Crystal	Space group	System	experiment	Functional	Remark	Calculated band-gap energy [eV]
K2NaZnF6	-	(110)-cut slab, with a thickness of about 9 Å	-	HSE03	-	0.00
monoclinic BaBi2As	No. 12	-	-	HSE06	-	0.00
Ca2GeP2	Cmc21	(100) surface, 5.7 Å film	-	r2SCAN	-	0.00
La3Ni3Ge2	-	(001)-cut slab, ca. 8 Å thick, in the ordered crystal's own setting, outermost La sites occupied by Sc	-	vdW-DF2	-	0.00
Sb6SSe3Te5	Cm	-	-	HISS	-	0.59
HfNbAg	P4/nmm	(100) surface, 6.8 Å film	-	HSEsol	-	0.00
rhombohedral ScPd4Ga2Al	No. 166	-	-	HSE06	-	0.00
monoclinic Pb4Sn4Te5Se3	No. 8	-	-	evGW0@r2SCAN	doubtful: the k-points may have missed a band edge, or a crossing of bands	0.66
tetragonal Si7C	No. 121	-	-	HISS	-	1.29
trigonal Hf2SnS6	No. 162	-	-	HSE06+D3	-	1.48
monoclinic Ag2GaAl6	No. 12	(100) surface plane, 16.9 Å thick	-	r2SCAN	-	0.00
hexagonal MgCu2	No. 194	(10-10) surface plane, 8.5 Å thick	bulk MgCu2 (Fd-3m): band gap = 0 eV (a metal, no gap)	HISS	-	0.00
rhombohedral Ca4N2BrI	No. 166	(11-20) surface plane, 3.7 Å thick	-	HISS+SOC	-	2.27
trigonal MgYAlGe2	No. 156	(11-20) surface plane, 8.5 Å thick	-	r2SCAN+SOC	-	0.26
tetragonal Ag3Cu	No. 123	(110) surface plane, 6.0 Å thick	-	r2SCAN	-	0.00
tetragonal TiWN	No. 109	(110) surface plane, 8.9 Å thick	-	v2-sregTM	-	0.00
tetragonal Hg4ZnS5	No. 119	(100) surface plane, 4.1 Å thick	-	LDA	-	1.61
monoclinic TaW2S4Se2	No. 8	2D form, 2-layer-thick film	-	HSE06+D3(BJ)	-	0.00
Hf8Sn	I4/mmm	(110) surface, 13.4 Å film	-	HISS	-	0.00
monoclinic BaCa4Te5	No. 12	(110) surface plane, 8.6 Å thick	-	HSE12s	-	2.34
monoclinic SbPTe3	No. 12	-	-	r2SCAN+D4	-	0.00
orthorhombic ZrIr2Si	No. 63	-	-	PBEsol	-	0.00
tetragonal KNaMoO2F4	No. 129	-	-	PBEsol+DMFT	-	1.81
4Hb-tantalum(IV) sulfide	No. 194	2D form, 2-layer-thick film	-	r2SCAN	-	0.00